{"compound": "Ni", "space_group": "Fm-3m", "method": "GGA-PBEsol", "C12 [GPa]": 186.1, "C44 [GPa]": 150.7, "maximum site-projected spin moment [μ_B]": 0.662, "VRH Poisson's ratio": 0.296, "longitudinal wave velocity of the polycrystalline aggregate [km/s]": 6.339, "transverse sound velocity v_t of the polycrystalline aggregate [km/s]": 3.411, "experimental value": "C12 153 GPa (fcc), C44 124 GPa (cubic, single crystal, 298 K, adiabatic), ordered moment 0.6 μB (for Ni, reduced to saturation at 0 K), Poisson's ratio 0.31 (293 K), longitudinal speed of sound 5810 m/s, or 5.81 km/s (fcc, 293 K), transverse speed of sound 3078 m/s (293 K, unmagnetized, hard)"}